{"compound": "Ag3In2La", "space_group": "Cmmm", "method": "r2SCAN", "room-temperature resistivity [μΩ-cm]": 21.0}
{"compound": "GaAl4As4Sb", "space_group": "I-4m2", "method": "LDA", "calculated lowest direct band-gap energy E_dir [eV]": 0.907}
{"compound": "HgSe2Te2Zn3", "space_group": "P3m1", "system": "+1.5% [11-20] uniaxial strain", "method": "N12", "E_strain [meV per atom]": 0.761, "uniaxial tensile stress (negative in compression) [GPa]": 0.757}
{"compound": "CsS", "space_group": "P-6m2", "method": "LDA", "calculated band gap [eV]": 1.24}
{"compound": "BiK2Mg2Sb", "space_group": "P4mm", "method": "PET-OMat-S (machine-learned potential)", "elastic stiffness constant C44 [GPa]": 10.17, "isotropic Poisson ratio (VRH)": 0.237, "v_L (polycrystal) [km s⁻¹]": 3.143, "v_t (polycrystal) [km s⁻¹]": 1.845, "Debye temperature from elastic constants [K]": 188.6}
{"compound": "GaGeRh2", "space_group": "Fm-3m", "method": "HSE06", "electronic DOS in a window of about ±0.2 eV centered on the Fermi energy [states/eV per atom]": 0.765, "mean Fermi speed [10⁵ m/s]": 3.209, "elastic stiffness constant C11 [GPa]": 51.75, "elastic stiffness constant C12 [GPa]": 283.6, "elastic stiffness constant C44 [GPa]": 34.80}
{"compound": "AlFe2", "space_group": "I4/mmm", "method": "HSE06", "remark": "doubtful: it relaxed to a cell whose proportions differ from the given one's by over 8%", "total magnetic moment per atom [μB/atom]": 1.81}
{"compound": "Ru3Ta2Zr", "space_group": "P4/mmm", "method": "r2SCAN", "volume [A^3/atom]": 16.4}
{"compound": "Cu2GaInS2Se2", "space_group": "Fmm2", "system": "-1.5% [010] uniaxial strain", "method": "r2SCAN", "E_strain [meV per atom]": 1.460, "uniaxial tensile stress (negative in compression) [GPa]": -1.458}
{"compound": "SSe3TeZn5", "space_group": "Cm", "system": "under biaxial strain of +1% in the (001) plane", "method": "Stillinger-Weber (force field)", "E_strain [meV per atom]": 1.682, "average of the two in-plane principal stresses (tension taken as positive) [GPa]": 1.139}
{"compound": "2H-Ge", "system": "+1.5% [1-100] uniaxial strain", "observed": "Ge (P63/mmc): a = 3.986, c = 6.577 Å (nanostructure, synchrotron X-ray diffraction); unstrained Ge (cubic, Fd-3m): density 5.33 g/cm³ (298 K)", "method": "r2SCAN", "a-axis lattice constant [Å]": 4.036, "lattice parameter c [Å]": 6.584, "D_calc [g/cm³]": 5.242, "average distance from each atom to its closest neighbor [Å]": 2.458, "shortest bond length from Ge to its first coordination sphere [Å]": 2.458, "d_max from Ge to its first coordination shell [Å]": 2.469}
{"compound": "AgLiO6Ta2", "space_group": "R3", "method": "r2SCAN", "a-axis lattice constant [Å]": 5.373, "lattice parameter c [Å]": 13.85, "D_calc [g/cm³]": 8.237, "average distance from each atom to its closest neighbor [Å]": 1.993}
{"compound": "Bi2MgO6", "space_group": "P42/mnm", "system": "under biaxial strain of +0.5% in the (001) plane", "observed": "Bi2MgO6 (P42/mnm): band gap 1.8 eV (approximate, n-type conducting)", "method": "CAM-B3LYP", "calculated lowest direct band-gap energy E_dir [eV]": 3.995}
{"compound": "HgInPSe", "space_group": "R3m", "method": "PBEsol", "calculated band gap [eV]": 0.00}
{"compound": "PdZnF6", "space_group": "R-3", "method": "PET-OMAD-S (machine-learned potential)", "lowest Γ-point phonon frequency excluding acoustic modes (imaginary reported as negative) [1/cm]": 131.5, "orientation-averaged phonon thermal conductivity at 300 K [W m-1 K-1]": 5.919, "lattice thermal conductivity perpendicular to the c axis at 300 K [W m-1 K-1]": 5.113, "lattice thermal conductivity in the c direction at 300 K [W m-1 K-1]": 7.532, "κ_l,avg (300 K, no isotope scattering) [W m-1 K-1]": 5.949}
{"compound": "O3PbSi", "space_group": "Pm-3m", "method": "HSE06", "calculated lowest direct band-gap energy E_dir [eV]": 4.266}
{"compound": "BaPdHgIn", "space_group": "R3m", "method": "HSE06", "remark": "without LO-TO splitting", "highest phonon wavenumber at q = 0 (without LO–TO splitting) [1/cm]": 134}
{"compound": "Co2GaGe", "space_group": "Fm-3m", "system": "under biaxial strain of +3% in the (001) plane", "method": "WC", "electronic DOS in a window of about ±0.2 eV centered on the Fermi energy [states/eV per atom]": 0.463, "mean Fermi speed [10⁵ m/s]": 4.072, "spin polarization near the Fermi level [%]": 25.41, "maximum site-projected spin moment [μ_B]": 0.648}
{"compound": "F6MnPb", "space_group": "R-3", "method": "PBEsol", "total magnetic moment per atom [μB/atom]": 0.38}
{"compound": "Cu3N", "space_group": "Pm-3m", "system": "uniaxial strain ∥ [111]: +3%, transverse dimensions constant", "method": "OFR2", "E_strain [meV per atom]": 4.557, "uniaxial tensile stress (negative in compression) [GPa]": 4.026}
{"compound": "Mo5Sc", "space_group": "Cmmm", "method": "r2SCAN", "lowest Γ-point phonon frequency excluding acoustic modes (imaginary reported as negative) [1/cm]": 175.7}
{"compound": "NiGa2O4", "space_group": "P-3m1", "method": "rVV10", "D_calc [g/cm³]": 5.432, "average distance from each atom to its closest neighbor [Å]": 1.894, "a-axis lattice constant [Å]": 3.158, "lattice parameter c [Å]": 9.281, "average of the 6 shortest interatomic distances from the Ni site [Å]": 2.094}
{"compound": "AsHgLiMg", "space_group": "F-43m", "method": "PET-OMat-S (machine-learned potential)", "v_L (polycrystal) [km s⁻¹]": 3.149, "v_t (polycrystal) [km s⁻¹]": 1.369, "Debye temperature from elastic constants [K]": 170.6}
{"compound": "AsIn2P", "space_group": "Cm", "method": "AM05", "volume [A^3/atom]": 27.4}